DFT results

At the AM05 level, Ti3NiS6 (space group R-3) (-0.8% biaxial strain in the (0001) plane) shows an atomic volume of 16.0 A^3/atom. In the lab, unstrained Ti3NiS6 (R-3) shows a volume of 16.95 Å³/atom (diffraction).
According to rMS-RPBEl, MgMnIrPt (space group F-43m) (remark: not the ground state) has a magnetization M of 1.06 Bohr magnetons per atom.
At the r²SCAN level, Sc3As2Se (space group P63/mmc) (-3% uniaxial strain along [0001]) shows an electronic density of states near the Fermi level (within about 0.4 eV) of 0.300 states/eV per atom, a strain energy Es of 7.944 meV per atom and a σ_uniaxial (tensile > 0) of -4.032 GPa.
According to evGW0@r2SCAN, Ge1 Hf3 N8 Si2 (space group Cm, monoclinic) (at 10 GPa) has a calculated direct gap Eg,dir of 1.659 eV.
At the DFT-LDA level, SbS (space group P-3m1) (-1% biaxial strain in the (0001) plane) shows an atomic volume of 23.7 A^3/atom.
At the r²SCAN level, Bi1 K1 O6 Ti2 (space group R3, rhombohedral) shows an onset of the high-absorption region (α ≥ 10/μm) of 3.461 eV, a 589 nm reflectivity of 19.96 %, a n at 589 nm of 2.615, an optical extinction coefficient at a wavelength of 589 nm of 0.000, a n at 193 nm of 2.080 and an optical extinction coefficient at a wavelength of 193 nm of 1.632.
At the GGA-PBEsol level, Co6 Ni1 Ru1 (space group Pmm2, orthorhombic) shows a crystallographic density Dx of 9.917 g/cm³, an avg. NN distance rNN of 2.435 Å, an a of 2.490 Å, a cell parameter along the b axis of 7.978 Å, a unit-cell parameter c of 4.327 Å and a mean Ni-site bond distance (CN = 12) of 2.493 Å.
At the r²SCAN level, K3Ag3SbAs (space group R3m) shows a calculated band gap of 1.44 eV.
At the GGA-PBEsol level, Al1 Ga1 (space group Cmcm, orthorhombic) (on the lattice of AlSb) (remark: without LO-TO splitting) shows an ω_max(Γ) of 180 1/cm.
At the MACE-MPA-0 (machine-learned potential) level, CsLiAg4Bi2 (space group P3m1) shows a C11 of 35.67 GPa, a C12 of 33.11 GPa, a C13 of 10.39 GPa, a C33 of 41.40 GPa and a C44 of 3.31 GPa.
According to r2SCAN+rVV10, Al3 Fe2 Pt1 (space group P4/mmm, tetragonal) has a magnetization M of 0.05 Bohr magnetons per atom.
According to HISS, Co4 Fe1 Mn1 (space group P6/mmm, hexagonal) has an electronic density of states near the Fermi level (within about 0.2 eV) of 0.413 states/eV per atom, a near-EF spin polarization of -52.67 % and a largest single-site spin moment (m_max) of 3.913 μB.
According to SCAN0, Be2STe (space group I-42d) has an atomic volume of 17.9 A^3/atom.
According to DFT-LDA, Ga2AlN2P (space group Imm2) (-0.5% biaxial strain in the (010) plane) has a strain energy Es of 0.757 meV per atom and a ⟨σ∥⟩ (tension positive) of -1.534 GPa.
At the SevenNet-l3i5 (machine-learned potential) level, Mn1 Pt7 (space group Cmmm, orthorhombic) (+1.5% biaxial strain in the (001) plane, other dimensions held) shows a strain energy Es of 10.27 meV per atom and a ⟨σ∥⟩ (tension positive) of 6.842 GPa.
According to GGA-PBEsol, La2AlTe (space group R-3m) has a formation enthalpy of -0.82 eV atom⁻¹.
At the HSE level, ZrIr3Ge2Si2 (space group Pm) shows a calculated band gap of 0.00 eV.
According to GGA-PBEsol, Ge1 S2 Se2 Zn3 (space group Cmmm, orthorhombic) has a bulk modulus B0 of 84 GPa.
According to GGA-PBEsol, Br1 Na1 O2 (space group C2/c, monoclinic) has a calculated band gap of 1.49 eV.
According to OFR2, CsCl-type MnPd (remark: not the ground state) has an electronic density of states near the Fermi level (within about 0.2 eV) of 0.523 states/eV per atom, a near-EF spin polarization of -49.54 % and a largest single-site spin moment (m_max) of 3.993 μB. In the lab, MnPd (CuAuI type, P4/mmm) shows an ordered moment of 4.4 μB (for Mn, 298 K, neutron diffraction).
At the MACE-MPA-0 (machine-learned potential) level, potassium hexachlorocadmate (space group R-3c, rhombohedral) (-3% biaxial strain in the (0001) plane) shows a strain energy Es of 5.887 meV per atom and a ⟨σ∥⟩ (tension positive) of -1.077 GPa.
According to GGA-PBEsol, Co1 Cu5 Pt1 (space group R3m, rhombohedral) (-1.2% biaxial strain in the (0001) plane) has a magnetization M of 0.22 Bohr magnetons per atom.
At the SOGGA level, Mo1 Nb6 Pd1 (space group I4/mmm, tetragonal) shows a calculated band gap of 0.00 eV.
At the HSE06+D3(BJ) level, In1 Te2 (space group P-3m1, trigonal) shows an atomic volume of 28.3 A^3/atom.